1. Au2Co3Mn2NNi (Fmm2, No. 42), (001) plane strained biaxially by -2.25%, remaining dimensions unchanged: HSE06 density of states within about 0.2 eV of the Fermi level 0.321 states/eV per atom, spin polarisation near the Fermi level -41.46 %, largest spin moment on one atom 3.583 μB
2. Ca2CuGe2 (C2/m, No. 12), under uniaxial strain of -1% in the [100] direction: PBEsol density of states within about 0.2 eV of the Fermi level 0.320 states/eV per atom, energy relative to the unstrained cell 0.756 meV/atom, uniaxial stress, positive in tension -1.002 GPa
3. Hf2CrZn (P4/mmm), on the lattice of Ti2CrZn: SCAN density of states within about 0.2 eV of the Fermi level 0.845 states/eV per atom, mean Fermi velocity 3.646 10⁵ m/s
4. IrNb (P4/mmm, No. 123): WC density of states within about 0.2 eV of the Fermi level 0.804 states/eV per atom, mean Fermi velocity 6.279 10⁵ m/s
5. Li7Cu (Fmmm), on the lattice of Au7Cu: r2SCAN+rVV10 density of states within about 0.2 eV of the Fermi level 0.402 states/eV per atom
6. Mg4NiSTe4 (I-4, No. 82): mBEEF density of states within about 0.2 eV of the Fermi level 0.427 states/eV per atom, spin polarisation near the Fermi level -99.88 %, largest spin moment on one atom 1.249 μB
7. InNi6Sb (P4/mmm, No. 123): HSE12s density of states within about 0.2 eV of the Fermi level 0.387 states/eV per atom
8. Ta3Mo5 (Imm2), -1% biaxial strain in the (100) plane: OFR2 density of states within about 0.2 eV of the Fermi level 0.489 states/eV per atom
9. brucite-type CoH2O2: LDA density of states within about 0.2 eV of the Fermi level 0.898 states/eV per atom, spin polarisation near the Fermi level -99.98 %, largest spin moment on one atom 2.502 μB
10. CaPt3Y2 (P4/mmm, No. 123): PBEsol density of states within about 0.2 eV of the Fermi level 0.461 states/eV per atom
11. InSe4Zr2 (P2/m, No. 10): PBEsol density of states within about 0.2 eV of the Fermi level 0.348 states/eV per atom
12. PtSe2Te2V (P-3m1, No. 164), lattice parameters set to TaPtSe2Te2 values: LDA (VWN) density of states within about 0.2 eV of the Fermi level 0.471 states/eV per atom, spin polarisation near the Fermi level 23.92 %, largest spin moment on one atom 0.944 μB
13. AlCFe2Pt (P4/mmm, No. 123), lattice parameters set to Fe2NiAlC values: HSE06 density of states within about 0.2 eV of the Fermi level 0.267 states/eV per atom, spin polarisation near the Fermi level -41.62 %, largest spin moment on one atom 2.580 μB
14. BHfIr6Zr (F-43m, No. 216), (001) plane strained biaxially by +3%, remaining dimensions unchanged: r2SCAN density of states within about 0.2 eV of the Fermi level 0.408 states/eV per atom, energy relative to the unstrained cell 51.51 meV/atom, mean in-plane stress, positive in tension 17.43 GPa
15. CsCl-type AlPd: MS-PBEl density of states within about 0.2 eV of the Fermi level 0.311 states/eV per atom, mean Fermi velocity 10.62 10⁵ m/s
16. HgPb4Te5 (I4/mmm, No. 139): r2SCAN+rVV10 density of states within about 0.2 eV of the Fermi level 0.143 states/eV per atom
17. BaFe2LaO5 (P4/mmm, No. 123), ISPIN = 1: MS-B86bl density of states within about 0.2 eV of the Fermi level 1.164 states/eV per atom
18. WCo2Zn (P4/mmm), -0.8% biaxial strain in the (001) plane: LDA density of states within about 0.2 eV of the Fermi level 0.701 states/eV per atom, mean Fermi velocity 4.087 10⁵ m/s, energy relative to the unstrained cell 1.660 meV/atom, mean in-plane stress, positive in tension -2.786 GPa
19. Mo4Ti (C2/m, No. 12), biaxial ε_∥ = +3%, (010) plane: PBEsol density of states within about 0.2 eV of the Fermi level 0.625 states/eV per atom, energy relative to the unstrained cell 28.23 meV/atom, mean in-plane stress, positive in tension 9.688 GPa
20. MnGe (manganese monogermanide) (Pm-3m, No. 221): r2SCAN-L density of states within about 0.2 eV of the Fermi level 0.927 states/eV per atom, mean Fermi velocity 2.922 10⁵ m/s, spin polarisation near the Fermi level -80.43 %, largest spin moment on one atom 1.090 μB [experiment: MnGe (B20 cubic, P213): ordered moment = 1.83 μB (for Mn, 10 K, neutron powder diffraction)]
21. Ti2RuNi2Ag5 (P4/mmm): r2SCAN density of states within about 0.2 eV of the Fermi level 0.680 states/eV per atom, spin polarisation near the Fermi level -6.06 %, largest spin moment on one atom 1.891 μB
22. Y4Pt3Ga (Pmm2): HSE06 density of states within about 0.2 eV of the Fermi level 0.589 states/eV per atom
23. BaAl4 (I4/mmm), -0.75% biaxial strain in the (001) plane: LDA density of states within about 0.2 eV of the Fermi level 0.284 states/eV per atom
24. SiW (P213, No. 198), under uniaxial strain of +1.5% in the [111] direction: rMGGAC density of states within about 0.2 eV of the Fermi level 0.535 states/eV per atom
25. HfNb2MoC4 (C2/m), +1.5% uniaxial strain along [001]: M06-SX density of states within about 0.2 eV of the Fermi level 0.254 states/eV per atom
26. CHf6N2 (P-31m, No. 162), biaxial ε_∥ = -1.5%, (10-10) plane: PBEsol density of states within about 0.2 eV of the Fermi level 0.854 states/eV per atom, energy relative to the unstrained cell 8.691 meV/atom, mean in-plane stress, positive in tension -6.223 GPa
27. CoMg2Zn3 (R-3m, No. 166): AM05 density of states within about 0.2 eV of the Fermi level 0.516 states/eV per atom
28. 1T-PdSe2 (P-3m1): AM05 density of states within about 0.2 eV of the Fermi level 0.414 states/eV per atom, mean Fermi velocity 5.720 10⁵ m/s
29. Pb2Se3 (R-3m), on the lattice of Sn2Se3: rVV10 density of states within about 0.2 eV of the Fermi level 0.563 states/eV per atom
30. Pt5Ni2 (I4/mmm), +1% uniaxial strain along [110]: HISS (remark: doubtful: the cells may be in different spin or electronic states, so their differences needn't come from the stated change) density of states within about 0.2 eV of the Fermi level 0.460 states/eV per atom, spin polarisation near the Fermi level -49.40 %, largest spin moment on one atom 1.018 μB
31. Se3SnTeV (Pm, No. 6), lattice parameters set to VPtSe3Te values: r2SCAN+D3(BJ) density of states within about 0.2 eV of the Fermi level 0.570 states/eV per atom, spin polarisation near the Fermi level 44.66 %, largest spin moment on one atom 1.668 μB
32. B20 chromium monosilicide, (110) plane strained biaxially by +3%, remaining dimensions unchanged: vdW-DF2 (remark: doubtful: the average over energy may be far from the value at the Fermi level itself, and can even change the other way) density of states within about 0.2 eV of the Fermi level 1.147 states/eV per atom